Computed values

compound & space group & case & functional & remark & result & experimental value \\
\hline
tetragonal CoCuAl$_3$ & No. 107 & ε$_{biax}$ = +1% in the (001) plane & CHGNet 0.3.0 (machine-learned potential) & - & strain energy per atom 0.568 meV per atom; avg. in-plane stress (+ = tension) 0.735 GPa & - \\
perovskite cesium cadmium fluoride & - & -2.4% biaxial strain in (001), no Poisson relaxation & PW91 & - & electron band mass 0.40 mₑ & - \\
monoclinic Ti$_3$TaSi$_8$ & No. 8 & - & DFT-PBEsol & - & volume 14.1 Å³ per atom & - \\
cubic cerium dioxide & - & ε$_{biax}$ = -0.5% in the (001) plane & PET-OMat-S+D3(BJ) (machine-learned potential) & - & volume 13.3 Å³ per atom & unstrained CeO2 (Fm-3m): volume 13.20 Å³/atom (diffraction) \\
monoclinic ordered Mg$_{0.375}$Zn$_{0.625}$S & No. 6 & ε$_{biax}$ = +2% in the (100) plane & DFT (r2SCAN) & - & longest Zn–neighbour distance in the first coordination sphere 2.391 angstrom; strain component in the direction normal to (100) -1.746 % & - \\
tetragonal LiAlPb$_2$O$_6$ & No. 123 & - & DFT (r2SCAN) & - & volume 14.2 Å³ per atom & - \\
rutile (titanium dioxide) & - & -3% biaxial strain in (001), no Poisson relaxation & Buckingham (force field) & - & strain energy per atom 34.61 meV per atom; avg. in-plane stress (+ = tension) -19.75 GPa & - \\
trigonal HfMoN$_2$ & No. 164 & ε$_{biax}$ = -4.5% in the (0001) plane & PW91 & - & DOS near E$_F$ (about ±0.2 eV) 0.220 states/eV per atom; mean Fermi speed 4.063 10⁵ m/s & - \\
tetragonal Ru$_2$Al$_3$ & No. 139 & - & DFT-PBE & - & ρ$_{0λ}$ along c 31.44 10⁻¹⁶ Ω m² & - \\
hexagonal scandium monotelluride & No. 186 & - & DFT-PBEsol & - & volumetric mass density 4.525 g cm⁻³; nearest-neighbor distance averaged over all atoms 2.799 angstrom; lattice constant a 4.141 angstrom; unit-cell edge length c 8.529 angstrom; minimum Sc–neighbor distance d$_{min}$ 2.799 angstrom & ScTe (hexagonal, P63/mmc): density 5.65 g/cm³ (298 K) \\
CuPt-ordered copper gallium sulfide & - & - & DFT-PBE & - & volumetric mass density 4.587 g cm⁻³; nearest-neighbor distance averaged over all atoms 2.337 angstrom; lattice constant a 3.744 angstrom; unit-cell edge length c 17.66 angstrom; minimum Cu–neighbor distance d$_{min}$ 2.301 angstrom & CuGaS2 (gallite, I-42d): density 4.36 g/cm³ \\
cubic cesium fluorosilicate & No. 225 & - & PBE+D3(BJ) & - & ΔE$_f$ -3.21 eV/atom & formation enthalpy -2801 kJ/mol, or -3.226 eV/atom (298 K) \\
trigonal ordered Hf$_{0.5}$Ti$_{0.5}$NbCN & No. 156 & ε_[11$\bar{2}$0] = -1%, uniaxial & DFT (LDA) & - & DOS near E$_F$ (about ±0.2 eV) 0.239 states/eV per atom; strain energy per atom 1.779 meV per atom; uniaxial normal stress (compression negative) -5.145 GPa & - \\
Ge2HfTiO6 & Pmm2 & - & DFT-PBE & - & electron band mass 0.46 mₑ & - \\
Ba3Mo2O7 & I4/mmm & - & vdW-DF-cx & - & ΔE$_f$ -2.78 eV/atom & - \\
LiH & Fm-3m & +1.6% uniaxial strain along [111] & PBEsol+D3(BJ) & without LO-TO splitting & highest optical phonon frequency at Γ 687 1/cm & unstrained LiH (Fm-3m): highest zone-centre phonon 590.4 cm⁻¹ (zone-centre TO phonon) \\
SnTe & Cmcm & - & DFT (LDA) & - & computed bandgap 0.00 eV & SnTe (NaCl type, Fm-3m): band gap 0.18 eV (at L) \\
rhombohedral RbLuSe$_2$ & No. 166 & - & SevenNet-0 (machine-learned potential) & - & volume 30.0 Å³ per atom & volume 29.06 Å³/atom (153 K, diffraction) \\
orthorhombic Si$_2$GeO$_6$ & No. 21 & - & DFT (LDA) & - & lattice constant a 5.110 angstrom; cell length b 8.984 angstrom; unit-cell edge length c 5.647 angstrom; volumetric mass density 2.880 g cm⁻³; nearest-neighbor distance averaged over all atoms 1.621 angstrom; minimum distance from Si to its nearest neighbors 1.606 angstrom & - \\
cubic TaMg & No. 221 & - & EAM (force field) & doubtful: the cell is unstable against strain in DFT & incompressibility 166 GPa & - \\
trigonal In$_2$AlSbAs$_2$ & No. 156 & - & revPBE & - & lowest ω$_{opt}$(Γ) (< 0 if imaginary) 34.85 1/cm & - \\
trigonal ordered Ga$_{0.5}$Al$_{0.5}$Se$_{0.5}$S$_{0.5}$ & No. 156 & +2.4% biaxial strain in (0001), no Poisson relaxation & PBE+D3(BJ) & doubtful & ⟨ε$_∞$⟩ 6.580; mean long-wavelength refractive index 2.565 & - \\
monoclinic PdAg$_2$Cu$_3$Sn$_2$ & No. 6 & - & DFT (LDA) & - & volume 15.2 Å³ per atom & - \\
trigonal LaYSc$_2$O$_6$ & No. 164 & - & DFT (r2SCAN) & - & lattice constant a 3.665 angstrom; unit-cell edge length c 12.32 angstrom; volumetric mass density 4.793 g cm⁻³; nearest-neighbor distance averaged over all atoms 2.118 angstrom; minimum distance from Y to its nearest neighbors 2.320 angstrom; longest Y–neighbour distance in the first coordination sphere 2.320 angstrom & - \\
trigonal CaCd$_2$Sb$_2$ & No. 164 & - & GW (G0W0 from PBE) & doubtful: the step to a band edge, which was taken from another method's bands, may not hold here & computed bandgap 0.48 eV & - \\
TiNb4Ru5 & P4/mmm & - & PET-OMat-S (machine-learned potential) & without LO-TO splitting & highest optical phonon frequency at Γ 275 1/cm & - \\
orthorhombic GaAl$_5$As$_6$ & No. 25 & +2% strain along the [010] axis, no transverse cell relaxation & DFT-PBEsol & - & hole effective mass (harmonic mean over directions) 0.199 mₑ; strain energy per atom 3.620 meV per atom; uniaxial normal stress (compression negative) 2.539 GPa & - \\
trigonal HfSSe & No. 156 & ε$_{biax}$ = +1.5% in the (0001) plane & DFT (LDA) & without LO-TO splitting & highest optical phonon frequency at Γ 296 1/cm & - \\
orthorhombic Fe$_3$Co$_3$Ni$_2$ & No. 47 & - & EAM (force field) & - & Voigt–Reuss–Hill shear modulus 51.42 GPa; polycrystalline Young's modulus (Hill) 138.6 GPa; polycrystalline Poisson's ratio ν (Hill average) 0.347; polycrystalline longitudinal sound velocity 5.084 km/s; aggregate shear-wave velocity V$_S$ 2.459 km/s; Θ$_D$ (elastic) 367.0 K & - \\
hexagonal Sc$_2$BiAlO$_6$ & No. 187 & - & SevenNet-0 (machine-learned potential) & - & volume 13.2 Å³ per atom & - \\
SnWO5 & Amm2 & - & DFT-PBEsol & - & volume 14.0 Å³ per atom & - \\
tetragonal LiLaV$_2$O$_7$ & No. 119 & - & DFT (r2SCAN) & - & computed bandgap 0.59 eV & - \\